DFT results

At the GGA-PBEsol level, LiFe6Ga4 in R-3m (-4.5% biaxial strain in the (0001) plane) shows a volume of 11.8 Å³/atom.

According to PW91, L12 CoPd3 (at the lattice parameters of Pd3Ir) has a calculated VBM–CBM gap of 0.00 eV.

At the LDA level, CdO4Se in F-43m (at 1.5 GPa) shows an effective mass of electrons of 0.35 mₑ.

At the r²SCAN level, O6PbSrZr2 in Pmm2 (remark: doubtful) shows an effective mass of electrons of 1.19 mₑ.

According to HSE06@PBE, Ba2O6SnZr in P4/mmm has a calculated minimum direct band gap of 4.287 eV. When BaZr0.5Sn0.5O3 (alloy, Pm-3m) is measured, the band gap is 4.2 eV (UV-vis diffuse reflectance at room temperature).

According to GGA-PBE, Hf2NbO8Ti in P-4m2 has a calculated density of 7.986 g/cm³, an average nearest-neighbor distance ⟨dNN⟩ of 2.016 Å, a lattice parameter along the a axis of 3.542 Å, a cell parameter along the c axis of 10.37 Å and a mean bond length between the Nb site and its 4 nearest neighbours of 2.003 Å.

According to GGA-PBEsol, CrB-type BNi (uniaxially strained by +0.75% along [001]) has a lattice parameter along the a axis of 2.878 Å, a b of 7.300 Å, a cell parameter along the c axis of 2.992 Å, a calculated density of 7.344 g/cm³, an average nearest-neighbor distance ⟨dNN⟩ of 1.939 Å and a minimum first-shell distance around B of 1.795 Å. In the lab, BNi (Cmcm) shows a = 2.925, b = 7.396, c = 2.966 Å (diffraction, on the paper's own axes). In the lab, unstrained BNi (CrB type, Cmcm) shows a density of 7.13 g/cm³.

At the rev-vdW-DF2 level, HfSn3O8 in Cmmm shows a calculated VBM–CBM gap of 1.01 eV.